1. Mg2Zn3Te5 [R3m]: DFT-PBE theoretical density 4.655 g/cm^3, mean distance to the closest neighbouring atom 2.705 Å, cell length a 4.452 Å, unit cell dimension c 55.05 Å, Te-site bond length averaged over the 4 nearest neighbours 2.736 Å
2. HfZr2O6 [C2]: DFT-PBEsol theoretical density 3.393 g/cm^3, mean distance to the closest neighbouring atom 1.946 Å, cell length a 10.67 Å, lattice parameter b 6.192 Å, unit cell dimension c 6.772 Å, conventional unit cell angle β 90.00 deg
3. In2Ga2P3As [Pm]: DFT-PBEsol theoretical density 4.769 g/cm^3, mean distance to the closest neighbouring atom 2.429 Å, cell length a 6.988 Å, lattice parameter b 4.033 Å, unit cell dimension c 7.030 Å, conventional unit cell angle β 109.3 deg
4. InHgO [P4/mmm]: DFT-PBEsol theoretical density 9.714 g/cm^3, mean distance to the closest neighbouring atom 2.420 Å, cell length a 3.412 Å, unit cell dimension c 4.865 Å, Hg-site bond length averaged over the 4 nearest neighbours 2.413 Å
5. rock-salt HfN [Fm-3m]: DFT-PBE theoretical density 13.71 g/cm^3, mean distance to the closest neighbouring atom 2.267 Å, cell length a 4.534 Å, Hf-site bond length averaged over the 6 nearest neighbours 2.267 Å [experiment: density = 13.8 g/cm³, a = 4.525 Å]
6. TiHf2NbSe8 [Cmm2]: DFT-r2SCAN theoretical density 6.363 g/cm^3, mean distance to the closest neighbouring atom 2.538 Å, cell length a 8.911 Å, lattice parameter b 8.983 Å, unit cell dimension c 7.365 Å, Se-site bond length averaged over the 3 nearest neighbours 2.607 Å
7. CeRhHg2In3 [P-4m2]: DFT-PBEsol theoretical density 10.30 g/cm^3, mean distance to the closest neighbouring atom 2.855 Å, cell length a 4.642 Å, unit cell dimension c 7.398 Å, Hg-site bond length averaged over the 11 nearest neighbours 3.118 Å
8. LaTiAl2O6 [I-42m]: DFT-PBE theoretical density 5.441 g/cm^3, mean distance to the closest neighbouring atom 1.987 Å, cell length a 5.223 Å, unit cell dimension c 7.533 Å, Ti-site bond length averaged over the 4 nearest neighbours 2.135 Å
9. Cs3Bi [Fm-3m]: DFT-PBEsol theoretical density 5.200 g/cm^3, mean distance to the closest neighbouring atom 3.979 Å, cell length a 9.190 Å, Cs-site bond length averaged over the 8 nearest neighbours 3.979 Å [experiment: density = 4.92 g/cm³ (β), a = 9.31 Å (BiF3 type)]
10. zinc-blende ZnS, (001) plane strained biaxially by +3%: DFT-PBEsol theoretical density 4.124 g/cm^3, mean distance to the closest neighbouring atom 2.338 Å, shortest S–X distance (X in the first shell) 2.338 Å, longest S–X distance (X = first-shell neighbor) 2.338 Å, out-of-plane strain ε_⊥ for the (001) orientation -3.705 % [experiment: unstrained ZnS (F-43m): density = 4080 kg/m³ (polycrystal, standard CVD)]
11. MgBr2 [R-3m]: PBE+D3(BJ) theoretical density 3.851 g/cm^3, mean distance to the closest neighbouring atom 2.671 Å, cell length a 3.816 Å, unit cell dimension c 18.89 Å, Br-site bond length averaged over the 3 nearest neighbours 2.671 Å [experiment: MgBr2 (trigonal, P-3m1): density = 3.72 g/cm³]
12. YScPb [I4/mmm]: DFT-PBE theoretical density 6.861 g/cm^3, mean distance to the closest neighbouring atom 3.145 Å, cell length a 4.494 Å, unit cell dimension c 16.35 Å, Pb-site bond length averaged over the 9 nearest neighbours 3.183 Å
13. Li2HfWSe6 [R3]: DFT-PBE theoretical density 6.272 g/cm^3, mean distance to the closest neighbouring atom 2.521 Å, cell length a 6.687 Å, unit cell dimension c 17.43 Å, Se-site bond length averaged over the 4 nearest neighbours 2.658 Å
14. Tl3PBr6 [Fm-3m]: DFT-PBE theoretical density 5.182 g/cm^3, mean distance to the closest neighbouring atom 2.912 Å, cell length a 11.29 Å, mean radius of the first coordination shell around the thallium site 3.813 Å
15. V6SnSb [Pm-3], (110) plane strained biaxially by -2%: DFT-PBE theoretical density 7.632 g/cm^3, mean distance to the closest neighbouring atom 2.498 Å, shortest V–X distance (X in the first shell) 2.387 Å, longest V–X distance (X = first-shell neighbor) 3.106 Å, out-of-plane strain ε_⊥ for the (110) orientation 2.146 %
16. MnHI [P63/mmc]: DFT-PBE theoretical density 3.909 g/cm^3, mean distance to the closest neighbouring atom 2.146 Å, cell length a 5.042 Å, unit cell dimension c 7.055 Å, Mn-site bond length averaged over the 2 nearest neighbours 1.764 Å